Simulation summary

BaAl$_{4}$ (No. 139) | GGA-PBE | lattice parameter a: 4.581 Å | lattice parameter c: 11.32 Å | ρ$_{calc}$: 3.428 g cm⁻³ | ⟨d$_{NN}$⟩: 2.872 Å | separation of the closest pair of atoms: 2.698 Å [experimental value: a = 4.566, c = 11.278 Å (body-centred tetragonal BaAl4 type), density = 3.54 g/cm³ (X-ray density)]
LiAgF$_{2}$(11-20) slab (No. 194), thickness t = 5.9 Å | GGA-PBEsol | E$_{vac}$ − E$_{CBM}$: 4.4 eV
Li$_{3}$As(111) slab (No. 221), thickness t = 11.4 Å | GGA-PBEsol | ⟨d$_{NN}$⟩: 2.711 Å | vertical distance between the film's topmost and bottommost nuclei: 9.022 Å | separation of the closest pair of atoms: 2.678 Å
tetragonal TlSe (I4/mcm) | GGA-PBE | volume: 30 Å^3/atom [experimental value: volume = 28.02 Å³/atom (diffraction)]
Mo$_{2}$Si$_{3}$C$_{5}$ (No. 44) | GGA-PBEsol | volume: 11 Å^3/atom
CoAg (No. 166) | GGA-PBE | magnetic moment per atom: 0.9 Bohr magnetons per atom
SnSi$_{2}$C$_{3}$ (No. 156), V$_{\mathrm{Sn}}^{0}$ center, 24-atom host supercell | GGA-PBE | average nearest-neighbor outward relaxation at the defect site: 0.038 Å | largest atomic shift in the host crystal: 0.175 Å
β-MoSi2 (P6222), (0001) surface, 6.6 Å film | SCAN (remark: doubtful: it includes the strain energy of another functional's geometry) | surface energy γ: 2.3 J/m2
LiGe$_{2}$N$_{3}$ (No. 36) | r2SCAN meta-GGA | lattice parameter a: 9.541 Å | b-axis length: 5.514 Å | lattice parameter c: 5.046 Å | ρ$_{calc}$: 4.860 g cm⁻³ | ⟨d$_{NN}$⟩: 1.862 Å | separation of the closest pair of atoms: 1.795 Å [experimental value: a = 9.552, b = 5.523, c = 5.039 Å (powder, time-of-flight neutron diffraction, on the paper's own axes)]
CdBiO$_{2}$Cl (No. 11) | MACE-MPA-0+D3(BJ) (machine-learned potential) | bulk modulus: 52 GPa
B27 TiSi(001) slab, thickness t = 14.9 Å | MACE-MPA-0 (machine-learned potential) | surface energy γ: 2.4 J/m2
Ti$_{2}$CN(110) slab (No. 123), thickness t = 8.5 Å | GGA-PBEsol | D(E) averaged from about 0.2 eV below to about 0.2 eV above E$_{F}$: 0.245 states/eV per atom
LuIn$_{3}$ (No. 221) | GGA-PBE | D(E) averaged from about 0.2 eV below to about 0.2 eV above E$_{F}$: 0.430 states/eV per atom
BaPI (Cc), (010) surface, 7.6 Å film | GGA-PBE (remark: doubtful: the cells may differ in a second way, such as a distortion that only some of them made, so their differences needn't come from the stated change) | E$_{vac}$ − E$_{VBM}$: 4.4 eV
CdFeCoSb$_{2}$P$_{6}$O$_{24}$ (No. 146) | PBE+U (remark: doubtful: it includes the strain energy of another functional's geometry) | mixing enthalpy with respect to R-3 CdFe$_{2}$Sb$_{2}$P$_{6}$O$_{24}$ and R-3 CdCo$_{2}$Sb$_{2}$P$_{6}$O$_{24}$: 0.011 meV atom⁻¹
InAlNSb (No. 156) | GGA-PBEsol | formation energy per atom: 0.0 eV atom⁻¹
As$_{2}$Se$_{3}$, 2D sheet | HSE06 hybrid DFT | E$_{vac}$ − E$_{VBM}$: 5.6 eV
Sr$_{2}$TiSnO$_{6}$ (No. 123) | rSCAN (remark: doubtful: it includes the strain energy of another functional's geometry) | formation energy per atom: -3.0 eV atom⁻¹
Cd2YBiO4Br2 (Pm) | GGA-PBEsol (remark: doubtful) | conduction-band effective mass: 1.07 m_0
Sn$_{3}$GeSi$_{2}$N$_{8}$ (No. 6) | GGA-PBEsol | calculated band gap E$_{g}$: 1.2 eV
BAs (No. 42), 2D sheet, 3 monolayers | rVV10 | E$_{vac}$ − E$_{VBM}$: 4.7 eV
θ-Al2Cu (I4/mcm), (101) surface, 7.5 Å film | GGA-PBEsol | ⟨d$_{NN}$⟩: 2.496 Å | vertical distance between the film's topmost and bottommost nuclei: 6.208 Å | separation of the closest pair of atoms: 2.437 Å
BaIn$_{4}$(100) slab (No. 139), thickness t = 7.4 Å | r2SCAN meta-GGA | calculated band gap E$_{g}$: 0.0 eV
LaCu$_{2}$In(110) slab (No. 225), thickness t = 7.2 Å | r2SCAN meta-GGA | D(E) averaged from about 0.2 eV below to about 0.2 eV above E$_{F}$: 0.616 states/eV per atom